DFT results

SnSi5C6 (P-4m2, #115); TASK; calculated smallest direct gap: 1.791 eV
Sr2SiF8 (C2/m, #12), +3% axial strain in the [001] direction; HSE06; calculated smallest direct gap: 8.794 eV; energy relative to the unstrained cell: 4.086 meV/atom; uniaxial stress, positive in tension: 2.947 GPa
HfSn3O8 (Pm), on the lattice of HfTi3O8; r2SCAN50; calculated smallest direct gap: 7.601 eV
KLaSeTe (R3m, #160); HSE06; calculated smallest direct gap: 2.983 eV; hole mass (harmonic mean over directions): 0.548 m_e
CaGaH5 (P21, #4), biaxial ε_∥ = +2%, (001) plane; HSE06; calculated smallest direct gap: 4.085 eV; energy relative to the unstrained cell: 2.002 meV/atom; mean in-plane stress, positive in tension: 1.448 GPa
Si2Se (Cmcm, #63), 2 GPa; HSE06 (remark: doubtful); calculated smallest direct gap: 0.372 eV
SnSe (Cmc21); r2SCAN+rVV10; calculated smallest direct gap: 0.940 eV [experiment: SnSe (Pnma): smallest direct gap 1.3 eV]
SrAl2B2O7 (R32, #155); SCAN; calculated smallest direct gap: 5.198 eV
Cd7Se3Te4 (R3m, #160), in the unit cell of Hg7Se3Te4; HISS; calculated smallest direct gap: 1.336 eV
α-cristobalite germanium dioxide, +2.25% uniaxial deformation along [100], cell otherwise fixed; HISS; calculated smallest direct gap: 6.801 eV; energy relative to the unstrained cell: 1.139 meV/atom; uniaxial stress, positive in tension: 1.046 GPa [experiment: unstrained GeO2 (rutile, P42/mnm): band gap 4.68 eV (10 K, optical absorption)]
CdHg2Zn2Se5 (I-4m2), on the lattice of MgHg2Zn2Se5; HSE06; calculated smallest direct gap: 1.036 eV
AlB2N3 (P3m1, #156), biaxial ε_∥ = +2%, (11-20) plane; LDA; calculated smallest direct gap: 3.925 eV
Ca2CdWO6 (R3); B3LYP; calculated smallest direct gap: 5.077 eV
ordered Mg0.375Cd0.625S (R3m, #160); vdW-DF-cx; calculated smallest direct gap: 1.689 eV
ordered In0.4Al0.6P (I-4m2, #119); vdW-DF3-opt2; calculated smallest direct gap: 1.415 eV
CsPdO6Cl (P312, #149); DD-RSH-CAM; calculated smallest direct gap: 4.885 eV
Zn2SSe (P-4m2), +2.4% biaxial strain in the (001) plane; HSE06; calculated smallest direct gap: 2.692 eV
CsMgAuS2 (Cmme, #67); AM05; calculated smallest direct gap: 2.207 eV
ordered AlP0.5Sb0.5 (R3m, #160), 3 GPa; r2SCAN; calculated smallest direct gap: 0.961 eV
Cd2Ga2S5 (P-3m1, #164); HSE06+D3; calculated smallest direct gap: 1.455 eV
TiSiC2 (P3m1), -3% uniaxial strain along [0001]; r2SCAN; calculated smallest direct gap: 1.257 eV
Zn3S2Te (P3m1, #156), -1.5% biaxial (0001) strain at constant perpendicular cell length; PBEsol0; calculated smallest direct gap: 1.843 eV
monoclinic scandium oxide; HISS; calculated smallest direct gap: 6.406 eV [experiment: Sc2O3 (Ia-3): band gap 6.3 eV]
Li2ThSnSe4 (P2/m, #10), biaxial ε_∥ = -2%, (001) plane; HSE06; calculated smallest direct gap: 1.358 eV